First-principles data

Within DFT-r2SCAN, K2AgTaS4 in Fddd (remark: doubtful) is found to have an electron effective mass m* of 1.57 m_0.
Within HSE06@PBE, BaPbZr2O6 in Pmm2 is found to have a calculated lowest direct bandgap of 5.006 eV.
Within DFT-PBEsol, a two-dimensional crystal of Mo2S3Se (ε_biax = +0.5% in plane) is found to have an average nearest-neighbor distance of 2.412 Å, a vertical height h between the lowest and highest atoms of 3.261 Å, a shortest center-to-vertex distance in the Mo coordination polyhedron of 2.387 Å and a maximum distance from Mo to its first-shell neighbors of 2.520 Å.
Within PBE0, GeSiN2O in Cc (at 2 GPa) is found to have a calculated energy gap of 5.98 eV.
Within PBEsol+SOC, MoPtSi3W in Amm2 is found to have a near-Fermi-level density of states (DOS, window half-width ≈ 0.2 eV) of 0.702 states/eV per atom.
S3Sn2Te in P3m1 (in the unit cell of Mo2S3Te) was studied in PBE+D3(BJ), where its average nearest-neighbor distance equals 2.581 Å and its Sn-site bond length averaged over the 6 nearest neighbours equals 2.705 Å.
Within DFT-PBEsol, CGeSi2 in Cm (-2% isotropic strain within the (001) plane) is found to have a V/N of 14.7 Å3/atom.
Ta6GeSi in Pm-3 (+2% biaxial strain in the (001) plane) was studied in DFT-r2SCAN, where its V/N equals 17.3 Å3/atom.
Within GFN1-xTB (tight binding), Ge11Sn in P3m1 is found to have a V/N of 24.9 Å3/atom.
GeNi4Pt4Si7 in Pm (-3.6% isotropic strain within the (001) plane) was studied in DFT-r2SCAN, where its near-Fermi-level density of states (DOS, window half-width ≈ 0.4 eV) equals 0.297 states/eV per atom.
Within PBE+D3(BJ), B4Al2N5P in P3m1 (remark: doubtful) is found to have a near-Fermi-level density of states (DOS, window half-width ≈ 0.4 eV) of 0.067 states/eV per atom.
Ga3InS2Se2 in P3m1 (+1.5% axial strain in the [1-100] direction) was studied in PBE+D3(BJ), where its unit cell dimension a equals 3.789 Å, its unit cell dimension c equals 15.86 Å, its density equals 4.643 g cm⁻³, its average nearest-neighbor distance equals 2.458 Å, its shortest center-to-vertex distance in the In coordination polyhedron equals 2.508 Å and its maximum distance from In to its first-shell neighbors equals 2.623 Å.
GeO8Si3 in Immm (at a pressure of 2 GPa) was studied in MACE-MPA-0 (machine-learned potential), where its frequency of the lowest Γ-point optical mode (negative values denote imaginary frequencies) equals 212.9 cm-1.
Within DFT-r2SCAN, SrGa2H2 in P-3m1 is found to have a V/N of 15.7 Å3/atom. Measurements on it find a volume of 15.71 Å³/atom (diffraction).
A two-dimensional crystal of Bi2Se2Te (ε_biax = +2% in plane) was studied in DFT-PBE, where its strain energy equals 5.163 meV/atom and its mean in-plane stress (σxx + σyy)/2 (negative in compression) equals 1.389 N/m.
Within DFT-r2SCAN, Cd4MgS5 in I-4 is found to have a density of 4.234 g cm⁻³, an average nearest-neighbor distance of 2.497 Å, a unit cell dimension a of 9.229 Å, a unit cell dimension c of 5.840 Å and a Cd-site bond length averaged over the 4 nearest neighbours of 2.549 Å.